{"formula": "Ge4Si", "sg": "C2/m", "case": "+0.8% biaxial strain in the (100) plane", "xc": "Tersoff (force field)", "V/N [Å3/atom]": 22.3}
{"formula": "TiMoAl4", "sg": "Amm2", "xc": "PBE", "V/N [Å3/atom]": 15.7}
{"formula": "Cu2InGaO4", "sg": "P-6m2, No. 187", "case": "+1.5% uniaxial strain along [0001]", "xc": "SevenNet-l3i5+D3(BJ) (machine-learned potential)", "V/N [Å3/atom]": 12.5}
{"formula": "bismuth tantalate", "sg": "P-1, No. 2", "case": "at 5 GPa", "xc": "PBEsol", "V/N [Å3/atom]": 12.9, "expt.": "BiTaO4 (Pnna) at ambient pressure: volume = 13.72 Å³/atom (diffraction)"}